Task: estimate the DFT-PBEsol result for tetragonal NaSnHBr₂ [P4/mmm].
Answer: density of states within about 0.2 eV of the Fermi energy 0.166 states/eV per atom

Task: estimate the DFT (r2SCAN) result for In3AlP4 [Cm] (-0.8% uniaxial strain along [001]).
Answer: ΔE vs. the undeformed cell 0.501 meV atom⁻¹ and uniaxial stress σ (positive in tension) -0.810 GPa

Task: estimate the rigid-ion Morse (force field) result for monoclinic ordered Mg₀.₃₇₅Zn₀.₆₂₅O [Pm].
Answer: V/N 12.3 Å³ per atom

Q: What does DFT-PBEsol give for D022 VAl₃ (biaxially strained by +3.6% in the (001) plane, cell otherwise fixed) (remark: without LO-TO splitting)?
A: The highest phonon wavenumber at q = 0 (without LO–TO splitting) is 336 cm⁻¹.

Q: What does DFT (r2SCAN) give for a 2D form of TaWS₄?
A: The workfunction is 5.98 eV.

Q: What does DFT (LDA) give for hexagonal ordered Sn₂Al₀.₅In₀.₅N [P-6m2]?
A: The computed band gap is 0.00 eV.

Q: What does DFT-PBEsol give for SmNiFeSn2 [I-4m2] (at 4 GPa)?
A: The density of states within about 0.2 eV of the Fermi energy is 2.561 states/eV per atom, the spin polarisation in the vicinity of the Fermi level is 61.26 % and the maximum atom-resolved spin moment is 5.423 μB.

Q: What does DFT-PBE give for orthorhombic Li₂In₃Sn₂Pb [Pmmm]?
A: The V/N is 24.9 Å³ per atom.

Task: estimate the PET-OMat-S (machine-learned potential) result for Ag2Cu3NiSn2 [Pm] (-2.4% biaxial strain in the (001) plane).
Answer: V/N 15.7 Å³ per atom

Task: estimate the DFT (LDA) result for tetragonal Fe₂Pt₂Ni [I4mm].
Answer: density of states within about 0.2 eV of the Fermi energy 1.107 states/eV per atom, spin polarisation in the vicinity of the Fermi level -20.67 % and maximum atom-resolved spin moment 2.648 μB

Task: estimate the PET-OMat-S (machine-learned potential) result for monoclinic K₂MgHfO₄ [C2/m].
Answer: V/N 13.9 Å³ per atom

Q: What does EAM (force field) give for Fe2Co3Ni [P3m1]?
A: The modulus of rigidity (Hill average) is 48.89 GPa, the polycrystalline Young's modulus (Hill) is 132.3 GPa, the C11 is 260.3 GPa, the C12 is 112.2 GPa, the C13 is 81.44 GPa and the C33 is 280.6 GPa.

Task: estimate the WC result for orthorhombic ordered PbZr₀.₅Ti₀.₅O₃ [Pmm2] (remark: doubtful).
Answer: harmonic mean of the directional hole effective masses 0.512 m_e

Q: What does DFT-PBEsol give for tetragonal InNaO [P4/mmm]?
A: The formation energy from the elements is -0.96 eV per atom.

Task: estimate the DFT-PBEsol result for monoclinic ordered In₀.₂₅Al₀.₇₅N [Pm].
Answer: harmonic mean of the directional hole effective masses 0.675 m_e

Task: estimate the DFT-PBE result for monoclinic GeSi₂O₆ [C2] (ε_biax = +0.5% in the (010) plane) (remark: doubtful).
Answer: harmonic mean of the directional hole effective masses 3.500 m_e

Task: estimate the HSE06@PBE result for tetragonal ordered Hf₀.₅Zr₀.₅O₂ [P-4m2] (ε_biax = +2.4% in the (100) plane).
Answer: computed lowest direct band-gap energy E_dir 6.295 eV

Q: What does MACE-MPA-0 (machine-learned potential) give for tetragonal PdPtGe₂ [P4mm] (initial symmetry Pmm2)?
A: The total energy with respect to the P4mm structure is 0.00 meV atom⁻¹.

Q: What does LAK give for tetragonal KCu₂PBr [I4mm] (external pressure of 2 GPa)?
A: The density of states within about 0.2 eV of the Fermi energy is 0.257 states/eV per atom.

Q: What does DFT (r2SCAN) give for orthorhombic LiMnRhO₄ [Imma]?
A: The net magnetization is 0.43 μB per atom.

Task: estimate the Stillinger-Weber (force field) result for trigonal ordered CdS₀.₅Se₀.₅ [P3m1] (P3m1-type order, 17% pairs of dissimilar atoms).
Answer: V/N 26.2 Å³ per atom

Task: estimate the DFT-PBEsol result for rhombohedral Ti₈C₅ [R-3m].
Answer: density of states within about 0.4 eV of the Fermi energy 0.492 states/eV per atom

Measurements on Cu (Fm-3m) find a longitudinal speed of sound of 5010 m/s (298 K, rolled), a transverse speed of sound of 2270 m/s, or 2.27 km/s (298 K, rolled) and a Debye temperature of 345 K (calorimetric).
Task: estimate the DFT-PBE result for Cu (remark: doubtful).
Answer: v_L (polycrystal) 4.931 km s⁻¹, aggregate shear-wave velocity V_S 2.434 km s⁻¹ and Debye temperature derived from elastic moduli 356.5 K

Task: estimate the PET-OMAD-S (machine-learned potential) result for monoclinic Ti₄MoAl₃ [Cm] (ε_biax = -1% in the (100) plane).
Answer: ΔE vs. the undeformed cell 1.986 meV atom⁻¹ and avg. in-plane stress (+ = tension) -2.131 GPa

Measurements on unstrained Rb2PtS2 (Immm) find a volume of 26.33 Å³/atom (diffraction).
Q: What does DFT-PBE give for Rb2PtS2 [Immm] (-3.6% uniaxial strain along [100])?
A: The V/N is 26.8 Å³ per atom.

Q: What does DFT-PBEsol give for orthorhombic Zr₄Cu₄HgGe [Cmmm] (ε_biax = +0.5% in the (010) plane)?
A: The distance from Zr to its farthest first-shell neighbor is 3.240 Å and the strain component in the direction normal to (010) is -0.449 %.

Q: What does PBE+U give for Mn2CoF9 [P-3m1]?
A: The V/N is 14.6 Å³ per atom.

Q: What does DFT-PBE give for orthorhombic Al₂B₂N₃P [Amm2]?
A: The V/N is 10.1 Å³ per atom.

Task: estimate the DFT-PBEsol result for tetragonal TaWCN [P4/mmm].
Answer: V/N 10.4 Å³ per atom

When ZnS (P63mc) is measured, the volume is 19.78 Å³/atom (16-layer polytype, diffraction).
Q: What does Stillinger-Weber (force field) give for hexagonal ZnS [P6₃mc]?
A: The V/N is 19.8 Å³ per atom.

In the lab, unstrained Lu2Si2O7 (C2/m) shows an optical gap of 7.15 eV (10 K, exciton peak in synchrotron VUV luminescence excitation).
Q: What does HSE06@PBE give for Lu2Si2O7 [C2/m] (+3% biaxial strain in the (001) plane, other dimensions held)?
A: The computed band gap is 6.16 eV.

Task: estimate the DFT-PBE result for hexagonal MgTe [P6₃mc] (external pressure of 3 GPa).
Answer: V/N 32.0 Å³ per atom